Relaxed structures from a DFT study of Li on Si's site in Si (Fd-3m)

They can include metastable forms and reference structures, such as a clean host or a free molecule. Learned potentials proposed many of the starting structures, and made any amorphous part.

A periodic cell (LiSi53, charge +3), relaxed in r2SCAN with forces of up to 0.14 eV/Å left:
54
Lattice="8.1665 -8.1665 0 8.1665 0 8.1665 0 -8.1665 8.1665" pbc="T T T"
Si 4.749 -3.415 2.052
Si 7.305 -6.027 2.172
Si 2.14 -0.875 2.185
Si 8.775 -10.258 3.427
Si 6.088 -7.551 3.421
Si 3.377 -4.794 3.372
Si 4.753 -6.104 4.742
Si 7.462 -8.871 4.786
Si 10.186 -6.149 4.764
Si 2.067 -3.426 4.751
Si 7.437 -3.372 4.78
Si 4.795 -0.734 4.781
Si 8.761 -12.922 6.092
Si 6.094 -10.225 6.131
Si 11.547 -10.209 6.121
Si 3.403 -7.543 6.094
Si 8.828 -7.508 6.115
Si 6.129 -4.79 6.117
Si 2.276 -5.869 7.214
Si 7.305 -0.862 7.347
Si 4.808 -3.364 7.424
Si 7.47 -11.553 7.488
Si 10.19 -8.853 7.472
Si 4.766 -8.847 7.488
Si 7.483 -6.144 7.471
Si 12.882 -6.145 7.482
Si 10.188 -3.448 7.481
Si 6.097 -12.939 8.79
Si 3.391 -10.232 8.791
Si 8.839 -10.21 8.832
Si 6.12 -7.49 8.832
Si 11.545 -7.512 8.838
Si 8.826 -4.79 8.837
Si 11.636 -12.858 8.851
Si 14.273 -10.231 8.917
Li 9.973 -14.571 9.864
Si 10.188 -11.554 10.195
Si 12.879 -8.861 10.208
Si 7.48 -8.85 10.174
Si 4.771 -6.146 10.196
Si 10.193 -6.143 10.174
Si 7.471 -3.463 10.207
Si 6.13 -10.205 11.532
Si 8.835 -7.495 11.526
Si 11.595 -15.677 11.6
Si 8.832 -12.906 11.594
Si 14.253 -12.939 11.585
Si 11.557 -10.235 11.585
Si 12.908 -11.584 12.942
Si 10.182 -8.84 12.881
Si 7.48 -6.154 12.877
Si 14.291 -15.606 14.295
Si 11.548 -12.951 14.279
Si 8.898 -10.203 14.291

A periodic cell (LiSi53, charge +2, net moment 1 μB), relaxed in r2SCAN:
54
Lattice="8.1665 -8.1665 0 8.1665 0 8.1665 0 -8.1665 8.1665" pbc="T T T"
Si 7.316 -6.044 2.146
Si 4.755 -3.411 2.072
Si 2.126 -0.852 2.149
Si 8.797 -10.248 3.42
Si 6.083 -7.532 3.42
Si 3.383 -4.785 3.393
Si 7.468 -8.863 4.772
Si 4.747 -6.113 4.768
Si 10.186 -6.147 4.761
Si 2.054 -3.421 4.767
Si 7.449 -3.368 4.795
Si 4.796 -0.715 4.794
Si 8.807 -12.932 6.103
Si 6.105 -10.229 6.114
Si 11.558 -10.209 6.124
Si 3.402 -7.522 6.103
Si 8.828 -7.505 6.119
Si 6.122 -4.774 6.126
Si 2.142 -6.025 7.352
Si 7.478 -11.565 7.471
Si 4.769 -8.855 7.469
Si 10.198 -8.852 7.475
Si 7.481 -6.135 7.474
Si 12.892 -6.136 7.472
Si 4.799 -3.365 7.459
Si 10.198 -3.44 7.471
Si 7.424 -0.738 7.459
Si 6.098 -12.929 8.791
Si 11.61 -12.891 8.812
Si 3.405 -10.234 8.79
Si 8.834 -10.211 8.829
Si 6.123 -7.5 8.828
Si 11.55 -7.497 8.84
Si 8.835 -4.781 8.838
Si 14.294 -10.205 8.88
Li 9.926 -14.572 9.896
Si 10.196 -11.566 10.178
Si 12.896 -8.858 10.198
Si 7.486 -8.847 10.185
Si 4.769 -6.138 10.179
Si 10.195 -6.135 10.189
Si 7.475 -3.437 10.198
Si 8.841 -7.494 11.548
Si 11.595 -15.666 11.584
Si 8.833 -12.905 11.584
Si 14.269 -12.943 11.564
Si 6.134 -10.197 11.553
Si 11.557 -10.23 11.563
Si 12.916 -11.583 12.915
Si 10.201 -8.849 12.897
Si 7.484 -6.135 12.896
Si 14.311 -15.615 14.307
Si 11.556 -12.944 14.266
Si 8.887 -10.186 14.309

A periodic cell (LiSi53, charge +2, net moment 1 μB), relaxed in r2SCAN with forces of up to 0.12 eV/Å left:
54
Lattice="8.1665 -8.1665 0 8.1665 0 8.1665 0 -8.1665 8.1665" pbc="T T T"
Si 4.75 -3.423 2.081
Si 7.287 -6.005 2.225
Si 2.194 -0.922 2.263
Si 8.77 -10.271 3.439
Si 6.082 -7.562 3.426
Si 3.372 -4.804 3.398
Si 7.466 -8.871 4.797
Si 4.749 -6.126 4.771
Si 10.186 -6.147 4.779
Si 2.05 -3.435 4.778
Si 7.455 -3.402 4.778
Si 4.764 -0.711 4.776
Si 8.78 -12.941 6.101
Si 6.097 -10.235 6.14
Si 11.557 -10.22 6.132
Si 3.401 -7.546 6.097
Si 8.831 -7.505 6.13
Si 6.115 -4.778 6.134
Si 2.269 -5.899 7.249
Si 7.481 -11.567 7.495
Si 4.765 -8.852 7.495
Si 10.193 -8.86 7.478
Si 12.886 -6.153 7.484
Si 7.474 -6.143 7.479
Si 4.778 -3.39 7.483
Si 10.175 -3.444 7.485
Si 7.4 -0.758 7.46
Li 9.078 -15.499 8.839
Si 6.098 -12.943 8.805
Si 3.391 -10.242 8.801
Si 8.841 -10.213 8.845
Si 6.123 -7.496 8.847
Si 11.598 -12.903 8.866
Si 14.282 -10.221 8.877
Si 11.544 -7.511 8.851
Si 8.822 -4.792 8.852
Si 10.197 -11.567 10.194
Si 7.479 -8.858 10.194
Si 12.888 -8.877 10.203
Si 10.183 -6.151 10.194
Si 4.765 -6.141 10.193
Si 7.455 -3.452 10.206
Si 11.569 -15.632 11.577
Si 14.259 -12.951 11.585
Si 8.871 -12.932 11.575
Si 6.126 -10.207 11.563
Si 11.552 -10.236 11.583
Si 8.829 -7.503 11.557
Si 12.91 -11.589 12.939
Si 10.181 -8.862 12.905
Si 7.465 -6.157 12.907
Si 14.289 -15.643 14.309
Si 11.549 -12.948 14.292
Si 8.859 -10.204 14.305

A periodic cell (LiSi53, charge +2, net moment 1 μB), relaxed in r2SCAN with forces of up to 0.17 eV/Å left:
54
Lattice="8.1665 -8.1665 0 8.1665 0 8.1665 0 -8.1665 8.1665" pbc="T T T"
Li 8.564 -7.825 0.798
Si 4.778 -3.407 2.075
Si 7.348 -5.914 2.219
Si 2.282 -0.843 2.232
Si 8.837 -10.222 3.401
Si 6.13 -7.511 3.399
Si 3.404 -4.782 3.399
Si 7.515 -8.835 4.764
Si 4.756 -6.125 4.776
Si 10.232 -6.118 4.781
Si 2.063 -3.43 4.777
Si 7.473 -3.407 4.765
Si 4.777 -0.712 4.766
Si 8.824 -12.95 6.135
Si 6.149 -10.2 6.11
Si 11.573 -10.224 6.13
Si 3.399 -7.521 6.133
Si 8.871 -7.481 6.121
Si 6.128 -4.779 6.127
Si 7.245 -0.934 7.204
Si 7.514 -11.538 7.473
Si 4.81 -8.836 7.472
Si 10.225 -8.844 7.472
Si 2.099 -6.089 7.456
Si 7.506 -6.127 7.471
Si 12.932 -6.126 7.481
Si 4.74 -3.446 7.484
Si 10.223 -3.419 7.482
Si 6.137 -12.906 8.791
Si 14.266 -10.251 8.849
Si 3.447 -10.217 8.791
Si 8.874 -10.198 8.841
Si 6.155 -7.48 8.841
Si 11.578 -7.485 8.834
Si 8.864 -4.774 8.834
Si 11.568 -12.952 8.875
Si 10.236 -11.544 10.196
Si 7.512 -8.841 10.187
Si 12.935 -8.841 10.181
Si 4.81 -6.118 10.196
Si 10.222 -6.128 10.189
Si 7.508 -3.416 10.18
Si 8.863 -7.484 11.548
Si 11.622 -15.602 11.584
Si 8.916 -12.899 11.581
Si 14.314 -12.917 11.563
Si 6.157 -10.194 11.554
Si 11.599 -10.201 11.563
Si 12.959 -11.557 12.916
Si 10.227 -8.836 12.894
Si 7.511 -6.122 12.895
Si 14.287 -15.605 14.247
Si 8.913 -10.226 14.249
Si 11.602 -12.914 14.283

A periodic cell (LiSi53, charge +1, net moment 2 μB), relaxed in r2SCAN:
54
Lattice="8.1665 -8.1665 0 8.1665 0 8.1665 0 -8.1665 8.1665" pbc="T T T"
Si 7.365 -6.092 2.112
Si 4.749 -3.417 2.056
Si 2.069 -0.791 2.108
Si 8.811 -10.246 3.411
Si 6.085 -7.524 3.412
Si 3.379 -4.788 3.395
Si 7.464 -8.87 4.762
Si 4.738 -6.131 4.768
Si 10.193 -6.142 4.753
Si 2.035 -3.428 4.767
Si 7.456 -3.371 4.798
Si 4.793 -0.707 4.796
Si 8.808 -12.947 6.101
Si 6.098 -10.233 6.111
Si 11.558 -10.222 6.119
Si 3.385 -7.524 6.103
Si 8.827 -7.506 6.11
Si 6.111 -4.776 6.122
Si 2.07 -6.097 7.389
Si 7.471 -11.578 7.463
Si 4.753 -8.862 7.465
Si 10.194 -8.859 7.468
Si 7.475 -6.139 7.47
Si 12.907 -6.146 7.459
Si 4.796 -3.369 7.471
Si 10.189 -3.424 7.461
Si 7.517 -0.645 7.51
Si 6.112 -12.953 8.799
Si 11.591 -12.91 8.784
Si 3.38 -10.22 8.803
Si 8.83 -10.223 8.827
Si 14.319 -10.181 8.834
Si 6.111 -7.504 8.827
Si 11.553 -7.501 8.832
Si 8.832 -4.778 8.832
Li 9.951 -14.546 9.943
Si 10.196 -11.582 10.178
Si 7.476 -8.858 10.184
Si 12.913 -8.863 10.181
Si 4.752 -6.14 10.179
Si 10.193 -6.139 10.183
Si 7.47 -3.418 10.182
Si 14.274 -12.942 11.546
Si 11.557 -10.225 11.546
Si 8.834 -7.498 11.546
Si 11.59 -15.696 11.584
Si 8.807 -12.91 11.584
Si 6.122 -10.21 11.558
Si 12.912 -11.588 12.901
Si 10.193 -8.865 12.896
Si 7.467 -6.141 12.896
Si 14.315 -15.652 14.303
Si 11.557 -12.942 14.273
Si 8.851 -10.182 14.306

A periodic cell (LiSi53, net moment 1 μB), relaxed in r2SCAN with forces of up to 0.23 eV/Å left:
54
Lattice="8.1665 -8.1665 0 8.1665 0 8.1665 0 -8.1665 8.1665" pbc="T T T"
Si 4.758 -3.409 2.08
Si 7.334 -6.07 2.175
Si 2.102 -0.823 2.171
Si 8.821 -10.27 3.442
Si 6.057 -7.514 3.448
Si 3.381 -4.784 3.403
Si 7.465 -8.869 4.764
Si 4.715 -6.121 4.806
Si 10.19 -6.142 4.756
Si 2.043 -3.45 4.805
Si 7.466 -3.338 4.834
Si 4.824 -0.697 4.83
Si 8.831 -12.992 6.118
Si 6.098 -10.236 6.107
Si 11.579 -10.225 6.131
Si 3.344 -7.503 6.116
Si 8.827 -7.506 6.115
Si 6.108 -4.754 6.134
Si 7.477 -11.595 7.451
Si 4.741 -8.858 7.452
Si 10.203 -8.859 7.471
Si 1.789 -6.385 7.491
Si 7.476 -6.13 7.471
Si 12.916 -6.128 7.46
Si 4.808 -3.357 7.52
Si 10.205 -3.415 7.462
Si 7.774 -0.384 7.574
Si 11.491 -13.01 8.672
Si 6.114 -12.943 8.819
Si 3.393 -10.219 8.82
Si 8.825 -10.227 8.817
Si 14.425 -10.073 8.756
Si 6.108 -7.509 8.817
Si 11.565 -7.492 8.83
Si 8.841 -4.767 8.831
Li 9.889 -14.607 9.984
Si 10.195 -11.618 10.133
Si 4.717 -6.138 10.133
Si 7.483 -8.852 10.179
Si 12.947 -8.858 10.161
Si 10.2 -6.132 10.182
Si 7.474 -3.383 10.159
Si 14.253 -12.928 11.489
Si 11.571 -10.248 11.49
Si 8.84 -7.492 11.543
Si 11.616 -15.686 11.602
Si 8.813 -12.885 11.602
Si 6.137 -10.195 11.569
Si 12.917 -11.584 12.879
Si 10.229 -8.874 12.858
Si 7.459 -6.105 12.859
Si 14.36 -15.621 14.315
Si 11.563 -12.935 14.258
Si 8.882 -10.135 14.321

A periodic cell (LiSi53, charge +3), relaxed in r2SCAN with forces of up to 0.17 eV/Å left:
54
Lattice="8.1665 -8.1665 0 8.1665 0 8.1665 0 -8.1665 8.1665" pbc="T T T"
Si 4.767 -3.403 2.052
Si 7.368 -6.038 2.21
Si 2.113 -0.789 2.184
Si 8.788 -10.225 3.429
Si 6.106 -7.545 3.438
Si 3.396 -4.775 3.379
Si 2.085 -3.393 4.747
Si 4.753 -0.711 4.741
Si 7.475 -8.859 4.816
Si 4.774 -6.085 4.751
Si 10.207 -6.126 4.801
Si 7.45 -3.401 4.756
Si 8.794 -12.91 6.103
Si 11.567 -10.196 6.137
Si 3.422 -7.54 6.109
Si 8.843 -7.488 6.136
Si 6.136 -4.767 6.141
Si 6.112 -10.222 6.157
Si 2.437 -5.733 7.154
Si 7.194 -0.988 7.275
Si 7.496 -11.549 7.512
Si 4.786 -8.839 7.514
Si 10.204 -8.84 7.483
Si 7.492 -6.13 7.487
Si 12.91 -6.146 7.506
Si 4.777 -3.387 7.462
Si 10.2 -3.435 7.507
Li 8.902 -15.501 8.46
Si 6.139 -12.954 8.815
Si 3.384 -10.2 8.816
Si 8.858 -10.192 8.85
Si 11.622 -12.873 8.933
Si 14.252 -10.256 8.949
Si 6.138 -7.474 8.853
Si 11.558 -7.502 8.855
Si 8.836 -4.779 8.856
Si 10.196 -11.53 10.222
Si 7.49 -8.844 10.19
Si 12.885 -8.85 10.231
Si 4.795 -6.136 10.222
Si 10.208 -6.131 10.19
Si 7.485 -3.459 10.234
Si 6.135 -10.196 11.547
Si 8.847 -7.486 11.538
Si 11.562 -15.613 11.579
Si 8.891 -12.924 11.591
Si 14.274 -12.935 11.616
Si 11.571 -10.224 11.613
Si 10.185 -8.829 12.901
Si 7.501 -6.155 12.906
Si 12.923 -11.578 12.97
Si 14.277 -15.623 14.284
Si 11.57 -12.941 14.319
Si 8.901 -10.224 14.288

A periodic cell (LiSi127, charge +2, net moment 1 μB), relaxed in r2SCAN:
128
Lattice="10.8887 -10.8887 0 10.8887 0 10.8887 0 -10.8887 10.8887" pbc="T T T"
Si 10.085 -8.786 2.107
Si 7.479 -6.112 2.053
Si 4.777 -3.411 2.052
Si 2.099 -0.805 2.111
Si 11.545 -12.951 3.423
Si 8.831 -10.235 3.419
Si 6.123 -7.488 3.394
Si 3.401 -4.766 3.395
Si 10.205 -11.574 4.779
Si 12.925 -8.854 4.771
Si 7.477 -8.83 4.772
Si 4.771 -6.118 4.761
Si 10.18 -6.087 4.793
Si 2.058 -3.415 4.775
Si 7.492 -3.396 4.77
Si 4.802 -0.709 4.794
Si 11.559 -15.65 6.125
Si 8.841 -12.937 6.129
Si 14.285 -12.923 6.131
Si 6.129 -10.218 6.124
Si 11.565 -10.213 6.127
Si 3.404 -7.485 6.115
Si 8.855 -7.492 6.132
Si 6.13 -4.759 6.126
Si 10.208 -14.289 7.489
Si 7.489 -11.57 7.489
Si 12.929 -11.563 7.493
Si 4.779 -8.828 7.474
Si 10.216 -8.849 7.493
Si 15.647 -8.846 7.484
Si 2.061 -6.109 7.472
Si 7.5 -6.112 7.485
Si 12.932 -6.13 7.484
Si 4.776 -3.389 7.485
Si 10.204 -3.384 7.499
Si 7.507 -0.684 7.502
Si 11.549 -18.348 8.826
Si 8.841 -15.648 8.841
Si 14.289 -15.63 8.844
Si 6.129 -12.936 8.843
Si 11.566 -12.927 8.846
Si 3.426 -10.228 8.83
Si 8.851 -10.211 8.846
Si 14.291 -10.203 8.847
Si 6.148 -7.489 8.844
Si 11.574 -7.486 8.847
Si 17.019 -12.913 8.859
Si 8.865 -4.759 8.859
Si 2.124 -8.758 10.078
Si 10.205 -16.997 10.206
Si 7.488 -14.289 10.208
Si 12.929 -14.278 10.211
Si 4.779 -11.572 10.207
Si 10.212 -11.565 10.21
Si 15.647 -11.559 10.213
Si 7.5 -8.849 10.211
Si 12.931 -8.846 10.21
Si 18.356 -8.838 10.207
Si 4.808 -6.081 10.17
Si 10.219 -6.13 10.214
Si 15.652 -6.125 10.207
Si 7.506 -3.384 10.202
Si 12.939 -3.42 10.208
Si 10.183 -0.708 10.189
Si 8.833 -18.362 11.543
Si 14.333 -18.334 11.539
Si 3.415 -12.943 11.545
Si 6.126 -15.652 11.556
Si 11.566 -15.645 11.563
Si 17.035 -15.631 11.585
Si 8.85 -12.928 11.564
Si 14.291 -12.925 11.571
Si 19.757 -12.91 11.606
Si 6.134 -10.212 11.563
Si 11.572 -10.206 11.569
Si 17.011 -10.204 11.571
Si 8.853 -7.486 11.572
Si 14.293 -7.484 11.566
Si 11.573 -4.766 11.572
Li 12.658 -20.008 12.621
Si 12.924 -17.005 12.922
Si 10.214 -14.281 12.927
Si 15.644 -14.29 12.933
Si 7.497 -11.564 12.927
Si 12.931 -11.564 12.93
Si 18.354 -11.571 12.938
Si 4.772 -8.855 12.922
Si 10.214 -8.846 12.93
Si 15.647 -8.847 12.927
Si 7.488 -6.133 12.933
Si 12.931 -6.13 12.927
Si 10.208 -3.423 12.939
Si 14.313 -21.122 14.315
Si 11.546 -18.354 14.315
Si 17.007 -18.375 14.295
Si 14.292 -15.658 14.296
Si 19.729 -15.661 14.3
Si 8.849 -15.64 14.282
Si 6.138 -12.928 14.282
Si 11.573 -12.926 14.29
Si 17.005 -12.938 14.3
Si 8.852 -10.204 14.29
Si 14.293 -10.207 14.291
Si 11.57 -7.484 14.292
Si 12.931 -14.288 15.648
Si 10.216 -11.562 15.648
Si 7.489 -8.847 15.648
Si 12.931 -8.847 15.646
Si 15.655 -17.012 15.654
Si 18.372 -14.294 15.654
Si 15.648 -11.57 15.654
Si 10.208 -6.129 15.654
Si 17.032 -21.082 17.031
Si 14.294 -18.372 17.006
Si 19.73 -18.371 17.012
Si 17.014 -15.652 17.016
Si 11.585 -15.636 17.029
Si 8.86 -12.918 17.015
Si 14.294 -12.936 17.013
Si 11.573 -10.204 17.011
Si 18.373 -17.014 18.375
Si 15.653 -14.293 18.375
Si 12.934 -11.566 18.363
Si 10.211 -8.842 18.362
Si 17.005 -18.369 19.727
Si 14.296 -15.66 19.728
Si 19.758 -21.062 19.762
Si 11.603 -12.912 19.76

A periodic cell (LiSi127, charge +2, net moment 1 μB), relaxed in r2SCAN:
128
Lattice="10.8887 -10.8887 0 10.8887 0 10.8887 0 -10.8887 10.8887" pbc="T T T"
Si 7.465 -6.122 2.071
Si 4.768 -3.424 2.07
Si 10.064 -8.74 2.181
Si 2.147 -0.818 2.174
Si 11.529 -12.959 3.42
Si 8.815 -10.249 3.424
Si 6.109 -7.505 3.406
Si 3.385 -4.781 3.405
Si 10.199 -11.58 4.79
Si 12.923 -8.857 4.788
Si 7.46 -8.849 4.786
Si 4.753 -6.136 4.772
Si 10.187 -6.122 4.783
Si 2.041 -3.429 4.785
Si 7.478 -3.412 4.774
Si 4.769 -0.702 4.783
Si 11.545 -15.663 6.136
Si 8.834 -12.945 6.139
Si 14.276 -12.936 6.132
Si 6.116 -10.233 6.136
Si 11.561 -10.218 6.138
Si 3.39 -7.501 6.131
Si 8.842 -7.503 6.133
Si 6.115 -4.775 6.13
Si 10.2 -14.296 7.498
Si 7.482 -11.579 7.498
Si 12.921 -11.577 7.498
Si 10.202 -8.858 7.498
Si 15.639 -8.855 7.497
Si 4.772 -8.843 7.484
Si 2.048 -6.12 7.485
Si 7.477 -6.135 7.492
Si 12.924 -6.14 7.498
Si 4.754 -3.413 7.492
Si 10.183 -3.425 7.489
Si 7.463 -0.706 7.489
Si 11.54 -18.36 8.841
Si 3.423 -10.239 8.838
Si 8.836 -15.656 8.854
Si 14.282 -15.657 8.863
Si 6.124 -12.943 8.854
Si 11.56 -12.936 8.856
Si 16.998 -12.941 8.864
Si 8.843 -10.219 8.856
Si 14.28 -10.215 8.856
Si 6.122 -7.497 8.863
Si 11.563 -7.499 8.856
Si 8.838 -4.78 8.864
Si 2.225 -8.671 10.081
Si 10.03 -0.86 10.116
Si 10.204 -17 10.22
Si 7.486 -14.293 10.217
Si 12.924 -14.29 10.215
Si 4.781 -11.576 10.22
Si 10.204 -11.575 10.216
Si 15.632 -11.58 10.215
Si 7.489 -8.855 10.215
Si 12.918 -8.861 10.216
Si 18.34 -8.859 10.219
Si 4.783 -6.108 10.213
Si 10.199 -6.146 10.215
Si 15.637 -6.142 10.216
Si 7.45 -3.44 10.213
Si 12.92 -3.438 10.219
Li 11.591 -21.059 11.43
Si 8.825 -18.372 11.545
Si 3.407 -12.952 11.545
Si 14.334 -18.335 11.613
Si 6.116 -15.662 11.554
Si 17.005 -15.662 11.599
Si 11.566 -15.647 11.579
Si 19.679 -12.988 11.613
Si 8.845 -12.934 11.578
Si 14.28 -12.938 11.584
Si 6.133 -10.213 11.58
Si 11.561 -10.219 11.58
Si 16.988 -10.222 11.58
Si 8.841 -7.498 11.583
Si 14.278 -7.501 11.575
Si 11.557 -4.79 11.579
Si 12.927 -16.995 12.941
Si 10.205 -14.289 12.937
Si 15.639 -14.297 12.942
Si 7.491 -11.574 12.937
Si 12.919 -11.578 12.939
Si 18.333 -11.584 12.942
Si 4.785 -8.853 12.942
Si 10.202 -8.86 12.939
Si 15.63 -8.861 12.938
Si 7.482 -6.14 12.942
Si 12.918 -6.148 12.937
Si 10.194 -3.445 12.942
Si 14.295 -21.081 14.302
Si 11.589 -18.373 14.303
Si 17.015 -18.379 14.315
Si 8.847 -15.654 14.294
Si 14.289 -15.653 14.315
Si 19.72 -15.675 14.316
Si 6.125 -12.932 14.294
Si 11.564 -12.937 14.304
Si 16.993 -12.948 14.316
Si 8.842 -10.214 14.304
Si 14.278 -10.222 14.303
Si 11.557 -7.5 14.303
Si 15.648 -17.02 15.666
Si 12.923 -14.292 15.665
Si 18.365 -14.303 15.666
Si 10.202 -11.576 15.658
Si 15.635 -11.579 15.666
Si 7.487 -8.856 15.665
Si 12.92 -8.859 15.657
Si 10.2 -6.144 15.666
Si 17.004 -21.09 17.025
Si 14.289 -18.379 17.025
Si 19.725 -18.384 17.033
Si 11.579 -15.663 17.025
Si 17.006 -15.662 17.029
Si 8.844 -12.935 17.02
Si 14.284 -12.942 17.032
Si 11.561 -10.217 17.018
Si 18.367 -17.022 18.388
Si 15.646 -14.301 18.389
Si 12.918 -11.573 18.379
Si 10.206 -8.862 18.38
Si 19.713 -21.086 19.741
Si 16.999 -18.38 19.74
Si 14.287 -15.668 19.74
Si 11.583 -12.953 19.742

A periodic cell (LiSi53, charge +2, net moment 1 μB), relaxed in r2SCAN with forces of up to 0.16 eV/Å left:
54
Lattice="8.1665 -8.1665 0 8.1665 0 8.1665 0 -8.1665 8.1665" pbc="T T T"
Li 8.316 -7.92 1.119
Si 4.769 -3.394 2.076
Si 2.291 -0.826 2.196
Si 7.293 -5.827 2.255
Si 8.841 -10.21 3.386
Si 6.113 -7.489 3.399
Si 3.389 -4.773 3.392
Si 7.515 -8.819 4.747
Si 4.73 -6.11 4.788
Si 10.226 -6.111 4.77
Si 2.053 -3.43 4.783
Si 7.46 -3.385 4.761
Si 4.772 -0.7 4.757
Si 6.147 -10.189 6.087
Si 11.566 -10.208 6.118
Si 8.863 -7.467 6.112
Si 6.123 -4.764 6.121
Si 8.827 -12.97 6.154
Si 3.368 -7.507 6.153
Si 7.301 -0.872 7.231
Si 7.51 -11.527 7.457
Si 4.808 -8.828 7.456
Si 10.215 -8.833 7.462
Si 2.01 -6.169 7.541
Si 7.5 -6.115 7.464
Si 12.926 -6.12 7.466
Si 4.724 -3.439 7.472
Si 10.221 -3.407 7.465
Si 6.114 -12.878 8.77
Si 3.453 -10.216 8.773
Si 8.862 -10.185 8.83
Si 14.262 -10.236 8.824
Si 6.148 -7.472 8.829
Si 11.569 -7.472 8.82
Si 8.861 -4.758 8.819
Si 11.539 -12.96 8.851
Si 10.233 -11.526 10.179
Si 7.507 -8.827 10.178
Si 12.934 -8.824 10.163
Si 4.804 -6.101 10.179
Si 10.212 -6.118 10.176
Si 7.505 -3.397 10.163
Si 14.313 -12.9 11.545
Si 6.151 -10.177 11.545
Si 11.604 -10.189 11.548
Si 8.859 -7.474 11.54
Si 11.624 -15.586 11.574
Si 8.921 -12.868 11.585
Si 12.954 -11.551 12.903
Si 10.229 -8.828 12.881
Si 7.505 -6.108 12.883
Si 14.287 -15.598 14.236
Si 8.912 -10.213 14.236
Si 11.597 -12.907 14.271

A periodic cell (LiSi127, charge +2, net moment 1 μB), relaxed in r2SCAN:
128
Lattice="10.8887 -10.8887 0 10.8887 0 10.8887 0 -10.8887 10.8887" pbc="T T T"
Li 11.052 -10.655 1.108
Si 7.455 -6.107 2.078
Si 4.779 -3.428 2.076
Si 10.033 -8.583 2.238
Si 2.27 -0.817 2.193
Si 11.556 -12.929 3.397
Si 8.838 -10.222 3.408
Si 6.103 -7.498 3.408
Si 3.39 -4.782 3.406
Si 10.216 -11.562 4.783
Si 12.928 -8.852 4.804
Si 7.457 -8.835 4.794
Si 4.745 -6.141 4.789
Si 10.185 -6.104 4.803
Si 2.052 -3.424 4.787
Si 7.478 -3.408 4.78
Si 4.78 -0.7 4.798
Si 11.55 -15.673 6.145
Si 8.843 -12.935 6.126
Si 14.282 -12.934 6.14
Si 6.102 -10.227 6.149
Si 3.38 -7.508 6.149
Si 8.842 -7.495 6.142
Si 6.113 -4.775 6.132
Si 11.566 -10.21 6.15
Si 10.206 -14.288 7.491
Si 7.49 -11.573 7.491
Si 12.927 -11.575 7.506
Si 4.733 -8.86 7.523
Si 15.649 -8.852 7.497
Si 10.203 -8.85 7.507
Si 2.029 -6.158 7.524
Si 7.464 -6.137 7.504
Si 12.927 -6.129 7.497
Si 4.749 -3.424 7.503
Si 10.185 -3.434 7.477
Si 7.452 -0.702 7.476
Si 8.841 -15.648 8.844
Si 6.131 -12.938 8.844
Si 11.545 -18.432 8.911
Si 14.273 -15.675 8.869
Si 11.562 -12.934 8.859
Si 16.997 -12.941 8.859
Si 3.352 -10.232 8.907
Si 8.843 -10.216 8.859
Si 14.285 -10.206 8.857
Si 6.102 -7.504 8.869
Si 11.57 -7.491 8.857
Si 8.836 -4.779 8.86
Si 10.019 -0.875 9.989
Si 10.208 -16.992 10.211
Si 7.488 -14.291 10.213
Si 12.925 -14.292 10.216
Si 4.786 -11.572 10.21
Si 10.203 -11.574 10.22
Si 15.634 -11.579 10.213
Si 7.485 -8.852 10.216
Si 12.92 -8.856 10.22
Si 18.345 -8.86 10.217
Si 4.736 -6.153 10.229
Si 10.198 -6.141 10.213
Si 15.644 -6.134 10.212
Si 7.441 -3.446 10.212
Si 12.92 -3.432 10.217
Si 1.994 -8.904 10.314
Si 8.806 -18.335 11.532
Si 3.439 -12.967 11.533
Si 14.259 -18.409 11.601
Si 6.118 -15.656 11.55
Si 16.983 -15.682 11.584
Si 11.565 -15.646 11.582
Si 19.697 -12.97 11.575
Si 8.843 -12.935 11.579
Si 14.281 -12.935 11.582
Si 6.131 -10.213 11.582
Si 11.561 -10.216 11.581
Si 16.987 -10.214 11.575
Si 8.842 -7.496 11.581
Si 14.284 -7.493 11.571
Si 11.563 -4.788 11.574
Si 12.94 -16.986 12.939
Si 10.207 -14.287 12.938
Si 15.65 -14.291 12.934
Si 7.49 -11.571 12.938
Si 12.92 -11.576 12.94
Si 18.354 -11.569 12.922
Si 10.201 -8.856 12.94
Si 15.632 -8.855 12.937
Si 4.791 -8.838 12.941
Si 7.486 -6.128 12.935
Si 12.922 -6.143 12.936
Si 10.208 -3.421 12.923
Si 14.334 -21.059 14.333
Si 17.024 -18.366 14.31
Si 11.613 -18.324 14.341
Si 19.73 -15.653 14.3
Si 8.848 -15.647 14.297
Si 14.301 -15.642 14.311
Si 6.127 -12.927 14.296
Si 11.565 -12.937 14.305
Si 17.013 -12.937 14.301
Si 8.841 -10.212 14.305
Si 14.28 -10.218 14.3
Si 11.56 -7.497 14.3
Si 15.652 -17.015 15.664
Si 12.928 -14.291 15.664
Si 18.372 -14.295 15.659
Si 10.203 -11.574 15.657
Si 15.647 -11.574 15.655
Si 7.487 -8.85 15.664
Si 12.921 -8.856 15.658
Si 10.203 -6.132 15.654
Si 17.007 -21.088 17.021
Si 14.296 -18.371 17.032
Si 19.73 -18.371 17.021
Si 11.58 -15.657 17.024
Si 17.012 -15.655 17.023
Si 8.845 -12.931 17.019
Si 14.296 -12.936 17.021
Si 11.561 -10.217 17.016
Si 18.371 -17.016 18.383
Si 15.652 -14.296 18.383
Si 12.928 -11.572 18.372
Si 10.205 -8.852 18.373
Si 19.689 -21.077 19.699
Si 17.007 -18.375 19.739
Si 14.293 -15.66 19.739
Si 11.594 -12.978 19.697
